r2SCAN run on orthorhombic Na2BaSi4 in Ima2 finished: volume = 26.3 Å³/atom; vs measured: volume 26.21 Å³/atom (296 K, diffraction)
r2SCAN run on tetragonal Ba5Ga in P4/mmm finished: volume = 55.2 Å³/atom
r2SCAN+U+rVV10 run on monoclinic Na2SrMnBr8 in P2/m finished: volume = 29.4 Å³/atom
r2SCAN+U run on henmilite (Ca2Cu[B(OH)4]2(OH)4) in P-1 finished: volume = 8.4 Å³/atom
r2SCAN+U run on orthorhombic SrEuW4O12 in Pmm2 finished: volume = 13.2 Å³/atom
r2SCAN+rVV10 run on monoclinic La4AuPTe2 in P2/m finished: volume = 31.2 Å³/atom
r2SCAN run on Mn2RuSi in F-43m finished: volume = 12.7 Å³/atom
r2SCAN run on monoclinic BaSr3Zn in C2/m finished: volume = 49.9 Å³/atom